| Formula | Symmetry | Case | Theory | Remark | Result | measured |
|---|---|---|---|---|---|---|
| SbScSeTe2 | R3m | - | PBE+D3(BJ) | - | mean atomic volume 28.1 A^3/atom | - |
| (111) Al3Cu surface | Pm-3m | film thickness 6.7 Å | DFT (r2SCAN) | - | average nearest-neighbor distance 2.685 Å; distance between the top and bottom atomic planes of the slab 4.521 Å; minimum atomic pair distance r_min 2.640 Å | - |
| (110) rock-salt magnesium monoxide surface | - | film thickness 6.0 Å | DFT (PBE) | - | CBM depth below vacuum 2.77 eV | MgO (Fm-3m): electron affinity 1 eV |
| hexagonal gallium mononitride | - | S_{N}, 1-in-18 replacement | DFT (r2SCAN) | doubtful: it includes the strain energy of another functional's geometry | energy of substitution 2.37 eV | - |
| ordered Na0.5Li0.5Ga4 | C2/m | - | r2SCAN+D3(BJ)-ATM | - | electronic DOS in a window of about ±0.2 eV centered on the Fermi energy 0.184 states/eV per atom | - |
| ordered GaTe0.5Se0.25S0.25 | P3m1 | Cl_{S}, 1-in-4 replacement | DFT-LDA | doubtful: the moment doesn't fit the electron count, so bands are partly filled on this k-mesh | net spin magnetisation per cell 0.552 μB; maximum site-projected spin moment 0.081 μB | - |
| ordered In0.5Ga0.5S0.5Se0.5 | P3m1 | Br_{S} (next to 3 In), 1-in-8 replacement | PBE+D3(BJ) | - | length of lattice vector a 3.827 Å; lattice constant c 16.28 Å; average distance from the impurity site to the 3 nearest atoms 2.835 Å; change in cell volume per atom 1.261 % | - |
| theophrastite (H2NiO2) | - | V_{O} (q = 0), 45-site supercell, all Δμ = 0 relative to the elemental phases | r2SCAN+rVV10 | - | energy of formation 3.66 eV | - |
| CaMnCoP2 | I-4m2 | neutral Mn vacancy, 25-atom cell | MS2 | - | electronic DOS in a window of about ±0.4 eV centered on the Fermi energy 0.481 states/eV per atom | - |
| ordered Sr0.5Ca0.5TiO3 | I-42m | Li_{i} (q = 0), 40-site supercell, all Δμ = 0 relative to the elemental phases | DFT (PBEsol) | - | energy of formation 0.80 eV | - |
| aluminium antimonide | P3m1 | Sn_{Al}, 1-in-18 replacement | DFT (PBE) | - | length of lattice vector a 4.431 Å; lattice constant c 7.225 Å; average distance from the impurity site to the 4 nearest atoms 2.892 Å; change in cell volume per atom 1.557 % | - |
| (0001) 4H-germanium surface | - | slab thickness 13.1 Å, H-passivated | r2SCAN+D3(BJ) | - | valence band maximum below the vacuum level 4.50 eV | - |
| ordered W0.5Mo0.5Se2 | C2/m | isolated sheet, layer number N = 1 | vdW-DF-C09 | - | calculated electronic band gap 1.53 eV | W0.5Mo0.5Se2 (monolayer, P63/mmc): optical gap 1.63 eV (monolayer, 12 K, photoluminescence) |
| GaAl5As5P | Pmm2 | - | DFT-LDA | - | harmonic mean of the directional hole effective masses 0.338 m_e; alloy formation enthalpy from the Pmm2 parent compounds GaAl5As6 and GaAl5P6 2.242 meV per atom | - |
| Al2O6Zn3 | Cm | - | hybrid DFT (HSE06) | - | calculated electronic band gap 3.31 eV | - |
| C3Ge2Si3Sn2 | P3m1 | - | PET-MAD-S 1.6 (machine-learned potential) | - | bulk modulus B 114 GPa | - |
| Al7AuSc8 | I4/mmm | two dopants in close proximity | DFT (PBE) | doubtful | binding energy Eb of the defect pair (negative for attraction) -0.254 eV | - |
| ordered Zr0.25Ti0.75O2 | C222 | H_{i} (q = 0), 36-site supercell | DFT (PBEsol) | doubtful | net spin magnetisation per cell 0.333 μB; maximum site-projected spin moment 0.058 μB | - |
| Ag3Cu3Sn2 | Pm | - | SevenNet-0 (machine-learned potential) | - | bulk modulus B 85 GPa | - |
| (10-10) manganese monoselenide surface | P63/mmc | film thickness 13.1 Å | DFT (PBEsol) | not the ground state | WF 4.79 eV | - |
| CrGeTe3 | - | isolated sheet | revTPSS | - | maximum site-projected spin moment 3.062 μB | - |
| aluminum monophosphide | I-4m2 | Pb_{Al}, 6.25% Pb doping, -0.8% biaxial strain in the (001) plane | B3LYP | doubtful | net spin magnetisation per cell 0.500 μB; maximum site-projected spin moment 0.046 μB | - |
| (001) plumbous iodide surface | P42/mnm | film thickness 9.5 Å | DFT (PBEsol) | - | CBM depth below vacuum 3.87 eV | - |
| BInP2 | R3m | V_{In} (q = 0), 28-site supercell | DFT (r2SCAN) | - | electronic DOS in a window of about ±0.4 eV centered on the Fermi energy 0.151 states/eV per atom | - |
| Sr2N | R-3m | (11-20) surface, 9.5 Å film | r2SCAN+D3(BJ) | - | electronic DOS in a window of about ±0.2 eV centered on the Fermi energy 0.354 states/eV per atom | - |
| Hf2TiN3 | I4/mmm | (001) surface, 20.2 Å film | DFT (PBE) | - | surface energy σ 1.16 J m-2 | - |
| Se4SnTi | P3m1 | V_{Se} (q = 0) (site 2 of 4), 24-site supercell, all Δμ = 0 relative to the elemental phases | DFT (PBEsol) | doubtful: it includes the strain energy of another functional's geometry | energy of formation 1.21 eV | - |
| CsRbI2 | R-3m | (11-20) surface, 10.8 Å film | MACE-MPA-0 (machine-learned potential) | - | surface energy σ 0.18 J m-2 | - |
| Al10As2Sb5P3 | Pm | - | AM05 | - | calculated electronic band gap 0.58 eV | - |
| hcp Pd | P63/mmc | - | DFT (r2SCAN) | - | electronic DOS in a window of about ±0.4 eV centered on the Fermi energy 1.847 states/eV per atom | - |
| In2SeS | R3m | sheet, 4 layers | DFT-LDA | doubtful | valence band maximum below the vacuum level 6.06 eV | - |
| MoSiC2 | P63mc | neutral C vacancy (next to 3 Mo and 1 Si), 32-atom cell | DFT (PBEsol) | - | mean outward NN displacement Δr around the defect -0.008 Å; maximum host-atom displacement Δr_max 0.436 Å | - |